Simulation summary

* ZrSn₂S₃Se₃ in P3m1: GW (G0W0@r2SCAN) theoretical electronic band gap 1.44 eV
* NiLi₃ in P4/mmm: hybrid DFT (HSE06) (remark: doubtful: it relaxed to a cell whose proportions differ from the given one's by over 8%) theoretical electronic band gap 0.00 eV
* tungstenite (WS₂) in P6₃/mmc, pressurized to 4 GPa: SOGGA11 theoretical electronic band gap 0.88 eV [expt.: WS2 (2H, P63/mmc) at ambient pressure: band gap 1.35 eV (bulk)]
* cristobalite-type BAsO₄, +2.4% biaxial strain in (110), no Poisson relaxation: GW (G0W0@r2SCAN) theoretical electronic band gap 7.93 eV
* MgHfAu₂ in Fm3̄m: hybrid DFT (HSE06) theoretical electronic band gap 0.00 eV
* Al7N2P4As in R3m, on the lattice of Ga7N2P4As: hybrid DFT (HSE06) theoretical electronic band gap 0.45 eV
* Br₂ICl in C2/m, +3% biaxial strain in (001), no Poisson relaxation: TPSSh theoretical electronic band gap 2.08 eV
* IrGeSe4 in P-1: DFT (LDA) theoretical electronic band gap 0.00 eV
* PtSeTe in C2/m, +1.5% shear strain between [010] and [001]: HSE06+D3(BJ) theoretical electronic band gap 0.00 eV
* CdZnSi₂SbP₃ in P1, pressurized to 8 GPa: hybrid DFT (HSE06) theoretical electronic band gap 1.46 eV
* SrZn₂Ge₂ in P3̄m1: DFT (PBEsol) theoretical electronic band gap 0.00 eV [expt.: SrZn2Ge2 (I4/mmm): band gap 0 eV (metallic, no gap)]
* Ta2WNb in F-43m: DFT (LDA) theoretical electronic band gap 0.00 eV
* 1T-TiSe₂, +3% [11̄00]/[0001] shear strain: HSE06+D3(BJ) theoretical electronic band gap 0.00 eV [expt.: unstrained TiSe2 (1T, normal state (1x1x1), P-3m1): band gap 0.07 eV (300 K, earlier equilibrium experiments)]
* Mg₃ZnSe₄ in Cmmm: vdW-DF3-opt2 theoretical electronic band gap 0.34 eV
* Cu₂ZnBr₄ in P4̄2m, pressurized to 1.5 GPa: HISS theoretical electronic band gap 3.49 eV
* MgZnO₂ in P4/nmm, pressurized to 1.5 GPa: hybrid DFT (HSE06) theoretical electronic band gap 3.77 eV [expt.: Mg0.5Zn0.5O (alloy): band gap 4.5 eV (film, metastable solid solution)]
* Sc₃AlN₄ in Pm3̄m, pressurized to 2 GPa: DFT (r2SCAN) theoretical electronic band gap 0.79 eV
* MgHg₄S₅ in R3m: DFT (r2SCAN) theoretical electronic band gap 0.22 eV
* Mg₄S₃O₅ in R3: LMBJ theoretical electronic band gap 3.94 eV
* Si₂CGe in P4̄m2, pressurized to 7.5 GPa: hybrid DFT (HSE06) theoretical electronic band gap 0.00 eV
* MgSiSe₃ in R3̄: DFT (PBEsol) theoretical electronic band gap 0.71 eV
* LuYTl₂Te₃S in Pm: RS-DDH theoretical electronic band gap 1.48 eV
* F in Fmmm, at 2 GPa: r2SCAN+D3(BJ) (remark: doubtful: two programs disagree under rVV10) theoretical electronic band gap 3.04 eV
* Ca2PF in Pmmn, +3% biaxial strain in the (001) plane: DFT (PBEsol) theoretical electronic band gap 1.18 eV